First-principles data

compound  space group  system  theory  remark  result  expt.
NbIrSn  F-43m  -  MACE-MPA-0 (machine-learned potential)  without LO-TO splitting  highest optical phonon frequency at Γ 156 cm^-1  -
orthorhombic Hf2V2CN2  Imm2, no. 44  -  DFT (r2SCAN)  -  E_f -1.1 eV per atom  -
hexagonal cobalt monoboride (CoB)  P63/mmc, no. 194  -  DFT (r2SCAN)  -  density 7.227 g/cm^3; ⟨d_NN⟩ 1.962 angstrom; lattice parameter along the a axis 3.133 angstrom; unit cell dimension c 3.769 angstrom; average distance from the Co site to its 6 nearest neighbors 2.040 angstrom  CoB (orthorhombic, Pnma): density = 7.25 g/cm³
monoclinic SiGeS2Se2  P21, no. 4  -  HSE06+D3(BJ)  -  B_0 19 GPa  -
tetragonal ordered In0.25Al0.75P  I-42m, no. 121  -  GFN1-xTB (tight binding)  -  volume per atom 23 Å³ per atom  -
W3Si4  I4/mmm  -  optB88-vdW  -  theoretical bandgap energy 0.0 eV  -
Al4P2AsSb  Amm2  -0.75% biaxial strain in the (001) plane  DFT (PBEsol)  -  strain energy per atom 0.920 meV/atom; mean biaxial stress (tension positive) -0.825 GPa  -
triclinic TlInH2S2  P-1, no. 2  -  DFT (LDA)  doubtful: it includes the strain energy of another functional's geometry  formation energy referenced to the P-1 phases of InHS and TlHS -15.80 meV/atom  -
zinc-blende scandium nitride  F-43m, no. 216  -  DFT (r2SCAN)  -  volume per atom 14 Å³ per atom  ScN (Fm-3m): volume = 10.94 Å³/atom (diffraction)
tetragonal Cs2SeI4  I4/mmm, no. 139  ε_biax = -1.2% in the (001) plane  hybrid DFT (HSE06)  -  theoretical bandgap energy 2.5 eV  -
TaB2  Pmmn  -  TM  -  E_f -0.3 eV per atom  TaB2 (hexagonal, P6/mmm): formation enthalpy = -209.2 kJ/mol (298 K)
orthorhombic Y2Ir2Ga  Immm, no. 71  -  SevenNet-0 (machine-learned potential)  -  B_0 126 GPa  -
NbS2F2  P-1  at 1 GPa  r2SCAN+D3(BJ)  -  lowest Γ-point phonon frequency excluding acoustic modes (imaginary reported as negative) 123.5 cm^-1  -
Zr2WTa3  R-3m  -  EAM (force field)  doubtful: it relaxed to a cell whose proportions differ from the given one's by over 8%; without LO-TO splitting  highest optical phonon frequency at Γ 224 cm^-1  -
monoclinic Ca2MgN2  C2/m, no. 12  ε_biax = -0.5% in the (001) plane  DFT (PBEsol)  without LO-TO splitting  highest optical phonon frequency at Γ 558 cm^-1  -
orthorhombic BaMg2SeS2  Immm, no. 71  under uniaxial strain of -1.5% in the [001] direction  DFT (LDA)  -  strain energy per atom 1.629 meV/atom; σ (uniaxial, tension positive) -1.437 GPa  -
monoclinic Y2GeCl2  C2/m, no. 12  -  MN12-SX  -  theoretical bandgap energy 0.6 eV  -
rhombohedral RuAlCl6  R-3m, no. 166  under uniaxial strain of +2% in the [0001] direction  DFT (LDA)  not the ground state  highest spin magnetic moment among all atomic sites 0.726 Bohr magnetons  -
cubic CrRu3  Pm-3m, no. 221  -  DFT (LDA)  -  density of states within about 0.4 eV of the Fermi energy 1.188 states/eV per atom  -
RbInS2  I4/mcm  -  PET-OMAD-S (machine-learned potential)  without LO-TO splitting  highest optical phonon frequency at Γ 332 cm^-1  -
tetragonal TiIr2Ga  I4/mmm, no. 139  -  DFT (PBEsol)  -  bulk resistivity at room temperature 14 uOhm cm  -
hexagonal Ca3Al  P-6m2, no. 187  -  DFT (PBEsol)  -  lowest Γ-point phonon frequency excluding acoustic modes (imaginary reported as negative) 50.33 cm^-1  -
rhombohedral Pb4SnTe5  R-3m, no. 166  -  DFT (LDA)  -  volume per atom 32 Å³ per atom  -
orthorhombic Rh2AgZn3  Cmmm, no. 65  -  DFT (PBEsol)  -  lowest Γ-point phonon frequency excluding acoustic modes (imaginary reported as negative) 78.81 cm^-1  -